Formula, Symmetry, Case, Method, Result, experiment
Co5AgAl6, Cmmm, -, PBEsol, net moment 0.16 μB/atom, -
Mo₃SiC, Cmcm, with the lattice vectors of Ta₃SiC, PBEsol, density of states within about 0.2 eV of the Fermi level 0.780 states/eV per atom, -
Ga₂CuHf, Cmcm, 2 GPa, PET-MAD-S 1.6 (machine-learned potential), volume 15.4 Å³/atom, -
Xe, Fm3̄m, 4.5 GPa, LDA, hole mass (harmonic mean over directions) 0.764 m_e, -
MoSiC₂, P4̄m2, 7.5 GPa, PBEsol, volume 11.2 Å³/atom, -
TiCo2Sn, P4/mmm, -, r2SCAN, net moment 0.51 μB/atom, "TiCo2Sn (L2_1 Heusler, Fm-3m): saturation moment per atom 0.4925 μB (5 K, SQUID magnetometry)"
Al₄SnRhSc, P4/mmm, ε_biax = +0.5% in the (100) plane, r2SCAN, volume 18.0 Å³/atom, -
Sn₂SSe, P4/mmm, -, AM05, volume 25.2 Å³/atom, -
PtCdLa₂O₆, R3̄, uniaxially strained by +2.4% along [11̄00], PET-OMAD-S+D3(BJ) (machine-learned potential), "energy relative to the unstrained cell 1.838 meV/atom; uniaxial stress, positive in tension 2.376 GPa", -
antifluorite Mg₂C, -, uniaxially strained by -1% along [111], PBEsol+D3(BJ), "energy relative to the unstrained cell 0.704 meV/atom; uniaxial stress, positive in tension -1.697 GPa", -
BaHgSb2, P4/nmm, -, r2SCAN, density 7.461 g/cm³; mean distance to the nearest neighbour 3.186 Å; lattice constant a 4.629 Å; lattice constant c 12.08 Å; mean distance from the Hg site to its 4 nearest neighbours 2.958 Å, -
In₄AuIrCaSr, P1, "(001) in-plane biaxial strain of +2%, no out-of-plane cell relaxation", r2SCAN, mean distance to the nearest neighbour 2.866 Å; shortest distance from Sr to its first shell of neighbours 3.104 Å; longest distance from Sr to its first shell of neighbours 3.710 Å, -
BiScO₃, C2/m, -, N12, calculated band gap 2.42 eV, -
NiAg₈, I4/mmm, -, PET-OMat-S (machine-learned potential), lowest optical phonon at the zone centre (negative if imaginary) 78.49 cm⁻¹, -
AgCuHgGeTe4, I-4, -0.8% uniaxial strain along [110], r2SCAN, volume 30.3 Å³/atom, -
SnNiLa₂, Pnma, -, r2SCAN, elastic Debye temperature 207.3 K, -